Task: estimate the LDA result for Al2 Au2 Se3 Te1 (C2, No. 5).
Answer: atomic volume 24 Å3/atom

Task: estimate the AK13 result for Cd2 Mg1 Te8 Zn5 (P3m1, No. 156).
Answer: hole effective mass m_h* harmonically averaged over directions 0.491 m_e

As measured, AgAlS2 (I-42d) has a volume of 20.80 Å³/atom (diffraction).
Task: estimate the PET-OMat-S (machine-learned potential) result for chalcopyrite silver aluminium sulfide.
Answer: atomic volume 22 Å3/atom

Task: estimate the HSE06 result for Ba1 Ni1 O2 (Cmcm, No. 63) (shear strain of +1.2% between the [001] and [010] directions).
Answer: calculated minimum direct band gap 2.827 eV, ΔE vs. the undeformed cell 0.178 meV/atom and τ_shear 0.300 GPa

Task: estimate the DD-r2SCANH result for BaMg2O3 (Immm).
Answer: calculated minimum direct band gap 6.150 eV

Q: What does HSE06 give for Al2 Bi3 Ga1 H3 Rb3 (R3, No. 146) (uniaxial [1-100] strain of +1%)?
A: The calculated VBM–CBM gap is 0.8 eV.

Q: What does PBEsol give for In5P3Sb2 (I-4m2)?
A: The elastic stiffness constant C44 is 32.75 GPa, the Poisson's ratio (Hill) is 0.300, the Vickers hardness predicted by an empirical model is 3.849 GPa, the polycrystalline P-wave velocity is 4.122 km/s, the polycrystalline transverse sound velocity is 2.204 km/s and the θ_D^el is 239.1 K.

Task: estimate the HSE06 result for Br5 Ca2 Cl1 In1 Tl1 (P1, No. 1).
Answer: calculated minimum direct band gap 4.339 eV

Task: estimate the PBEsol result for Na6 O1 Po2 (P-3m1, No. 164).
Answer: hole effective mass m_h* harmonically averaged over directions 0.892 m_e, modulus of rigidity (Hill average) 14.26 GPa, VRH Young's modulus 35.64 GPa, elastic stiffness constant C11 44.78 GPa and elastic stiffness constant C12 15.01 GPa

Q: What does LDA give for Au2 Si2 Y1 (I4/mmm, No. 139)?
A: The calculated VBM–CBM gap is 0.0 eV.

Task: estimate the PBEsol result for Mg1 Pb1 S4 Sn1 Zn1 (P2/m, No. 10).
Answer: minimum optical phonon frequency ω_min at the Γ point (imaginary modes negative) 43.83 cm^-1

In the lab, unstrained HgS (F-43m) shows a volume of 25.05 Å³/atom (diffraction).
Task: estimate the PET-MAD-S 1.6+D3(BJ) (machine-learned potential) result for β-HgS (F-43m) (-0.5% uniaxial strain along [001]).
Answer: atomic volume 26 Å3/atom

Q: What does PBEsol give for CuNiGe3O8 (Cm)?
A: The modulus of rigidity (Hill average) is 72.23 GPa, the VRH Young's modulus is 187.8 GPa, the maximum zone-centre vibrational frequency of the computational cell is 706.7 cm^-1, the largest local magnetic moment (spin contribution) is 1.567 μ_B, the Ni2Ge3O8–Cu2Ge3O8 mixing energy (C2/m endmembers as reference) is 0.791 meV/atom and the Poisson's ratio (Hill) is 0.300.

Task: estimate the HSE06 result for Fr2NbSeI5 (I4mm).
Answer: calculated minimum direct band gap 1.604 eV and hole effective mass m_h* harmonically averaged over directions 1.010 m_e

Q: What does r2SCAN-L give for Ni2 Pt1 Si1 (I4/mcm, No. 140)?
A: The electronic density of states near the Fermi level (within about 0.4 eV) is 0.549 states/eV per atom.

Task: estimate the PBEsol result for AgMg2GaSe4 (I-42m).
Answer: calculated minimum direct band gap 1.329 eV

Q: What does r2SCAN give for Ta4AuC2As (P-6m2)?
A: The electrical resistivity at 300 K is 30 μΩ·cm.

Q: What does r2SCAN give for NiAs-type magnesium telluride (P6_3/mmc, No. 194)?
A: The E − E_ZB is 60.04 meV/atom.

Q: What does PBEsol give for Al1 Ga2 N3 (I-4m2, No. 119) (under 10 GPa)?
A: The minimum optical phonon frequency ω_min at the Γ point (imaginary modes negative) is 175.4 cm^-1, the mean phonon thermal conductivity κ_ph at a temperature of 300 K is 149.0 W/(m·K), the phonon thermal conductivity perpendicular to the c-axis at 300 K is 168.2 W/(m·K) and the isotropic average of the lattice thermal conductivity tensor at 300 K in the absence of isotopic disorder is 165.9 W/(m·K).

Q: What does PBEsol give for Au4 Ti1 (I4/mmm, No. 139)?
A: The elastic stiffness constant C33 is 182.8 GPa, the elastic stiffness constant C44 is 67.18 GPa, the Poisson's ratio (Hill) is 0.392, the polycrystalline P-wave velocity is 3.570 km/s, the polycrystalline transverse sound velocity is 1.505 km/s and the θ_D^el is 193.7 K.

Task: estimate the r2SCAN result for Br3 Cl2 Cs2 O1 Ta1 (Fmm2, No. 42).
Answer: average nearest-neighbor distance for bromine atoms 2.664 Å

Q: What does r2SCAN+SOC give for Ta1 Ti1 W2 (F-43m, No. 216)?
A: The E_form is 0.0 eV/atom.

Task: estimate the SCAN result for C1 Hf1 N1 Zr1 (Pmma, No. 51).
Answer: E_form -1.4 eV/atom

Task: estimate the r2SCAN+D4 result for Be4Se3O (P-43m).
Answer: atomic volume 14 Å3/atom

As measured, CaO (Fm-3m) has a volume of 13.91 Å³/atom (diffraction).
Task: estimate the rigid-ion Morse (force field) result for B1 quicklime.
Answer: atomic volume 14 Å3/atom

Q: What does BEEF-vdW give for Ba2SrH3O3Br3 (R3) (+1% uniaxial strain along [11-20])?
A: The ΔE vs. the undeformed cell is 0.196 meV/atom and the σ (uniaxial, tension positive) is 0.319 GPa.

Q: What does vdW-DF-C09 give for PdAu2In (P4/mmm)?
A: The minimum optical phonon frequency ω_min at the Γ point (imaginary modes negative) is 80.63 cm^-1.

Task: estimate the r2SCAN result for Ag1 Cu3 Ir1 (Cm, No. 8) ((001) plane strained biaxially by +3.6%).
Answer: minimum optical phonon frequency ω_min at the Γ point (imaginary modes negative) 53.12 cm^-1

Task: estimate the r2SCAN+SOC result for Al1 In1 Li2 S2 Se2 (P1, No. 1).
Answer: electron band mass 0.34 m_e

Task: estimate the rev-vdW-DF2 result for Pb3 Sn2 Te6 Zn1 (Amm2, No. 38).
Answer: atomic volume 34 Å3/atom

Task: estimate the PBEsol result for Cs1 Li2 Rb1 Se4 Ti1 (P2, No. 3) (remark: without LO-TO splitting).
Answer: top zone-centre optical mode 424 cm^-1

Q: What does PBEsol give for B1 Cu2 In1 Se4 (I-4, No. 82)?
A: The hole effective mass m_h* harmonically averaged over directions is 0.187 m_e, the modulus of rigidity (Hill average) is 31.50 GPa, the VRH Young's modulus is 83.28 GPa, the elastic stiffness constant C11 is 105.1 GPa and the elastic stiffness constant C12 is 61.23 GPa.